Simulation summary

According to optB88-vdW, NbRuBi (space group F$\bar{4}$3m) has a volume per atom of 21.2 Å^3/atom. According to vdW-DF-C09, Na$_{2}$MnSnI$_{6}$ (space group R3) has a volume per atom of 35.8 Å^3/atom. According to r²SCAN, HfTaPt$_{10}$ (space group C2/m) (ε$_{biax}$ = -1% in the (001) plane) has a volume per atom of 15.6 Å^3/atom. At the r²SCAN level, SnCo$_{3}$Ge$_{2}$ (space group P6/mmm) shows a volume per atom of 14.3 Å^3/atom. According to r²SCAN, Ba2CaB2Se4S2 (space group P-1) has a volume per atom of 26.5 Å^3/atom. At the MACE-MPA-0+D3(BJ) (machine-learned potential) level, 3R-WS2 (space group R3m) shows a volume per atom of 17.7 Å^3/atom. Experiment gives it a volume of 17.74 Å³/atom (diffraction). At the GGA-PBEsol level, ordered Ba$_{0.25}$Sr$_{0.75}$NiSi (space group I4mm) shows a volume per atom of 23.2 Å^3/atom. According to SevenNet-l3i5 (machine-learned potential), BaScSn (space group P4/nmm) (remark: doubtful: it relaxed to a cell whose proportions differ from the given one's by over 8%) has a volume per atom of 34.8 Å^3/atom. According to HSE, FeRuB$_{2}$ (space group Imm2) has a volume per atom of 9.2 Å^3/atom. According to r²SCAN+rVV10, AcHgO$_{6}$I (space group P312) (ε$_{biax}$ = +3% in the (10$\bar{1}$0) plane) has a volume per atom of 15.9 Å^3/atom. At the MACE-MPA-0 (machine-learned potential) level, Ag$_{5}$Pt (space group Pmmm) shows a volume per atom of 17.5 Å^3/atom. At the PBEsol+U level, CaV2O6 (space group C2/m) shows a volume per atom of 13.9 Å^3/atom. At the optB88-vdW level, ordered BaMg$_{0.25}$Zn$_{0.75}$Ge (space group I$\bar{4}$2m) shows a volume per atom of 26.9 Å^3/atom. At the HSE level, Al$_{4}$RhNi (space group I422) shows a volume per atom of 14.9 Å^3/atom. According to HSE, CdSnSeO$_{6}$ (space group P312) has a volume per atom of 12.1 Å^3/atom. At the MACE-MPA-0 (machine-learned potential) level, IrWO$_{5}$ (space group Amm2) shows a volume per atom of 13.7 Å^3/atom.